{"formula": "BaMn2P2", "sg": "P-3m1", "xc": "MVS", "density of states within about 0.2 eV of the Fermi level [states/eV per atom]": 0.814, "spin polarisation near the Fermi level [%]": -37.66, "largest spin moment on one atom [μB]": 2.888, "expt.": "BaMn2P2 (ThCr2Si2-type tetragonal, I4/mmm): ordered moment 4.2 μB (powder, for Mn, neutron diffraction)"}
{"formula": "Co5 Cr1", "sg": "P-62m", "case": "in the unit cell of CrIr5", "xc": "r2SCAN meta-GGA", "remark": "doubtful", "density of states within about 0.2 eV of the Fermi level [states/eV per atom]": 0.983, "spin polarisation near the Fermi level [%]": -51.12, "largest spin moment on one atom [μB]": 3.567}